| Formula | Symmetry | Case | Method | Remark | Highest phonon wavenumber at q = 0 (without LO–TO splitting) [1/cm] | expt. |
|---|---|---|---|---|---|---|
| Cd1 Ge1 Te4 Tl2 | I-42m | uniaxial strain ∥ [001]: +1% | PET-MAD-S 1.6 (machine-learned potential) | without LO-TO splitting | 217 | - |
| Au1 F6 Li1 | R-3 | biaxially strained by +0.8% in the (0001) plane | LDA | without LO-TO splitting | 623 | - |
| As1 B2 Sb1 | P3m1 | biaxially strained by -1.6% in the (0001) plane | PBEsol | without LO-TO splitting | 687 | - |
| MgSc | Pm-3m | - | LDA | without LO-TO splitting | 272 | - |
| chalcopyrite AgAlSe2 | I-42d | biaxially strained by -3% in the (110) plane | PBE+D3(BJ) | without LO-TO splitting | 378 | - |
| Hf2 K1 La1 O6 | Amm2 | Amm2 symmetry before relaxation | MACE-MPA-0 (machine-learned potential) | without LO-TO splitting | 763 | - |
| InTe | R3m | on the lattice of InSe | PET-OMAD-S+D3(BJ) (machine-learned potential) | without LO-TO splitting | 249 | - |
| Br1 Cl1 Co1 | - | atomically thin sheet, under an in-plane biaxial strain of +1% | PBEsol | without LO-TO splitting | 243 | - |
| MgAgAs-type TiPtGe | - | - | LAK | without LO-TO splitting | 254 | - |
| Mo1 S2 Se2 W1 | P-6m2 | uniaxial strain ∥ [1-100]: -2% | PET-OMat-S+D3(BJ) (machine-learned potential) | without LO-TO splitting | 424 | - |
| rock-salt ZrN | Fm-3m | +2.4% biaxial strain in the (001) plane | PET-OMAD-S (machine-learned potential) | without LO-TO splitting | 509 | - |
| Ba2 Nb1 O6 Sn1 | P4/mmm | - | MACE-MPA-0 (machine-learned potential) | without LO-TO splitting | 497 | - |
| Mg1 Te1 | F-43m | - | PBEsol | without LO-TO splitting | 239 | Mg1 Te1 (phase not stated): zone-centre TO phonon 235 cm⁻¹ (300 K, Raman spectroscopy) |
| LiAu2 | P-3m1 | +1.2% biaxial strain in the (0001) plane | SevenNet-l3i5 (machine-learned potential) | without LO-TO splitting | 412 | - |
| Br1 Cl3 Na4 | I4/mmm | biaxially strained by -0.75% in the (100) plane | PBE | without LO-TO splitting | 193 | - |
| Ga3SbN4 | P-43m | - | PET-OMat-S (machine-learned potential) | without LO-TO splitting | 539 | - |
| Br3 Cu1 Na2 | P-3m1 | - | PET-MAD-S 1.6 (machine-learned potential) | without LO-TO splitting | 217 | - |
| fluorite-type CoSi2 | Fm-3m | biaxially strained by -3% in the (001) plane | r2SCAN | without LO-TO splitting | 379 | - |
| Bi1 Co1 Cu1 Sn1 | P3m1 | - | PBEsol | without LO-TO splitting | 227 | - |
| rocksalt HfC | Fm-3m | - | PBE | without LO-TO splitting | 428 | - |
| ScAu2MnO4 | P-3m1 | - | MACE-MPA-0 (machine-learned potential) | without LO-TO splitting | 615 | - |
| O4 Si1 Sn1 | P2 | - | PBE | without LO-TO splitting | 1039 | - |
| B1 KF | - | - | PET-MAD-S 1.6 (machine-learned potential) | without LO-TO splitting | 203 | highest zone-centre phonon 185.8 cm⁻¹ |
| Be1 S3 Se1 Zn3 | P3m1 | - | PBEsol | without LO-TO splitting | 532 | - |